Simulation summary

r2SCAN+D3(BJ) gives Ga (gallium) [I-43d, cubic] an electronic DOS in a window of about ±0.2 eV centered on the Fermi energy of 0.393 states/eV per atom. LDA (VWN) gives TaNbC [P3m1] an electronic DOS in a window of about ±0.2 eV centered on the Fermi energy of 0.316 states/eV per atom and an average electron speed at the Fermi level of 3.376 10⁵ m/s. WC gives WVS4 [P-6m2, hexagonal] an electronic DOS in a window of about ±0.2 eV centered on the Fermi energy of 0.380 states/eV per atom, a spin polarization near EF of -28.18 % and a largest local spin magnetic moment μ_spin of 0.550 Bohr magnetons. LDA gives SrCaNb2O6 [Fm-3m] an electronic DOS in a window of about ±0.2 eV centered on the Fermi energy of 0.243 states/eV per atom. LDA (VWN) gives Ir6AgNi [P-6m2, hexagonal] an electronic DOS in a window of about ±0.2 eV centered on the Fermi energy of 1.961 states/eV per atom and a largest local spin magnetic moment μ_spin of 0.002 Bohr magnetons. GGA-PBEsol gives Mn2CoNi [P2/m, monoclinic] an electronic DOS in a window of about ±0.2 eV centered on the Fermi energy of 1.613 states/eV per atom and an average electron speed at the Fermi level of 2.531 10⁵ m/s. LAK gives Pt2Si (diplatinum silicide) [P63/mmc, hexagonal] an electronic DOS in a window of about ±0.2 eV centered on the Fermi energy of 0.355 states/eV per atom. GGA-PBE gives InAs (indium arsenide) [P63/mmc, hexagonal] an electronic DOS in a window of about ±0.2 eV centered on the Fermi energy of 0.436 states/eV per atom, an average electron speed at the Fermi level of 7.455 10⁵ m/s and a total energy per atom referenced to the wurtzite (B4) structure of 230.9 meV atom⁻¹. revPBE predicts that PtPdGeSi [Pmc21, orthorhombic] (+0.8% axial strain in the [001] direction) has an electronic DOS in a window of about ±0.2 eV centered on the Fermi energy of 0.246 states/eV per atom. GGA-PBE gives In2NAs [P3m1, trigonal] an electronic DOS in a window of about ±0.2 eV centered on the Fermi energy of 0.130 states/eV per atom. RPBE predicts that Ta2NbW2C5 [R-3m, rhombohedral] (under an applied pressure of 5 GPa) has an electronic DOS in a window of about ±0.2 eV centered on the Fermi energy of 0.317 states/eV per atom. GGA-PBEsol predicts that PtNiGeSi [Pm] (-1.5% biaxial strain in the (001) plane) has an electronic DOS in a window of about ±0.2 eV centered on the Fermi energy of 0.372 states/eV per atom. GGA-PBEsol gives HfSi2Ge3 [I-4m2, tetragonal] an electronic DOS in a window of about ±0.2 eV centered on the Fermi energy of 0.384 states/eV per atom. GGA-PBE gives LiCrRu2 [Fm-3m, cubic] (+0.5% (001) biaxial strain) an electronic DOS in a window of about ±0.2 eV centered on the Fermi energy of 0.825 states/eV per atom, an average electron speed at the Fermi level of 3.432 10⁵ m/s, a total energy per atom referenced to zero strain of 0.488 meV atom⁻¹ and a half-trace of the in-plane stress tensor (compression negative) of 1.425 GPa. r²SCAN predicts that MoRuN [I-4m2, tetragonal] (under an applied pressure of 12 GPa) has an electronic DOS in a window of about ±0.2 eV centered on the Fermi energy of 0.769 states/eV per atom. GGA-PBEsol gives Ca2Hg3Ge [R-3m, rhombohedral] (+2% axial strain in the [11-20] direction) an electronic DOS in a window of about ±0.2 eV centered on the Fermi energy of 0.466 states/eV per atom, a total energy per atom referenced to zero strain of 3.113 meV atom⁻¹ and a uniaxial stress (tension positive) of 1.892 GPa. GGA-PBE gives an isolated sheet of TiCl2 (titanium dichloride) an electronic DOS in a window of about ±0.2 eV centered on the Fermi energy of 0.711 states/eV per atom and a mean 2D Young's modulus of 53.31 N/m. GGA-PBEsol gives Cd3Y2In3 [P-6m2, hexagonal] an electronic DOS in a window of about ±0.2 eV centered on the Fermi energy of 0.563 states/eV per atom. LDA (VWN) predicts that rock-salt ZrN [Fm-3m] has an electronic DOS in a window of about ±0.2 eV centered on the Fermi energy of 0.327 states/eV per atom and an average electron speed at the Fermi level of 10.35 10⁵ m/s. GGA-PBE predicts that IrTe2 (iridium ditelluride) [P-3m1, trigonal] has an electronic DOS in a window of about ±0.2 eV centered on the Fermi energy of 0.613 states/eV per atom and an average electron speed at the Fermi level of 5.313 10⁵ m/s. SCAN gives BiSe3 [R3m] an electronic DOS in a window of about ±0.2 eV centered on the Fermi energy of 0.634 states/eV per atom and an average electron speed at the Fermi level of 6.682 10⁵ m/s. GGA-PBEsol predicts that rock-salt YSb [Fm-3m] has an electronic DOS in a window of about ±0.2 eV centered on the Fermi energy of 0.150 states/eV per atom, an arithmetic mean of the Voigt and Reuss shear moduli of 37.92 GPa, a polycrystalline Young's modulus (Hill) of 95.34 GPa, a C11 of 162.7 GPa, a C12 of 16.86 GPa and a C44 of 23.70 GPa. r²SCAN gives Mn3AuZn2 [Cmmm, orthorhombic] an electronic DOS in a window of about ±0.2 eV centered on the Fermi energy of 0.403 states/eV per atom, a spin polarization near EF of -25.90 % and a largest local spin magnetic moment μ_spin of 3.966 Bohr magnetons. GGA-PBE predicts that Pt3Pd3GeSi2 [P-62m, hexagonal] has an electronic DOS in a window of about ±0.2 eV centered on the Fermi energy of 0.195 states/eV per atom. rSCAN predicts that MnFeCo2Ni4 [Pmm2, orthorhombic] (+1% (010) biaxial strain) has an electronic DOS in a window of about ±0.2 eV centered on the Fermi energy of 0.674 states/eV per atom, a spin polarization near EF of -56.86 % and a largest local spin magnetic moment μ_spin of 3.620 Bohr magnetons. GGA-PBE gives a sheet of ZrTe2 (+1% uniaxial strain along a shortest lattice vector, other dimensions held) an electronic DOS in a window of about ±0.2 eV centered on the Fermi energy of 0.321 states/eV per atom. GGA-PBE gives TiMoPt3Co3 [P-4m2] (on the lattice of TiMoRu3Co3) an electronic DOS in a window of about ±0.2 eV centered on the Fermi energy of 0.767 states/eV per atom, a spin polarization near EF of -8.82 % and a largest local spin magnetic moment μ_spin of 0.623 Bohr magnetons. GGA-PBEsol predicts that Fe3Sn [P63/mmc, hexagonal] (AFM, alternating (0001) planes) has an electronic DOS in a window of about ±0.2 eV centered on the Fermi energy of 1.010 states/eV per atom, a largest local spin magnetic moment μ_spin of 1.976 Bohr magnetons and an energy relative to the ferromagnetically initialized state of 160.8 meV per Fe atom. As measured, Fe3Sn (P63/mmc) has an ordered moment of 2.2 μB (for Fe, saturation magnetisation). GGA-PBEsol predicts that TiHfCN [R3m, rhombohedral] has an electronic DOS in a window of about ±0.2 eV centered on the Fermi energy of 0.297 states/eV per atom, an average electron speed at the Fermi level of 6.659 10⁵ m/s, a direction-averaged ωp of 6.163 eV, a Drude ħω_p (ab-plane component) of 6.136 eV, a Drude ħω_p (c-axis component) of 6.216 eV and an orientationally averaged ρλ figure of merit of 9.516 10⁻¹⁶ Ω m². GGA-PBEsol predicts that HgSnN2 [R3m] has an electronic DOS in a window of about ±0.2 eV centered on the Fermi energy of 0.244 states/eV per atom and an average electron speed at the Fermi level of 1.956 10⁵ m/s. rev-vdW-DF2 gives Ti2S3Se [P3m1] an electronic DOS in a window of about ±0.2 eV centered on the Fermi energy of 0.206 states/eV per atom. GGA-PBE predicts that Ta2GaAl [Pmmm] (-2.25% biaxial strain in the (001) plane, other dimensions held) has an electronic DOS in a window of about ±0.2 eV centered on the Fermi energy of 0.384 states/eV per atom and an average electron speed at the Fermi level of 5.876 10⁵ m/s.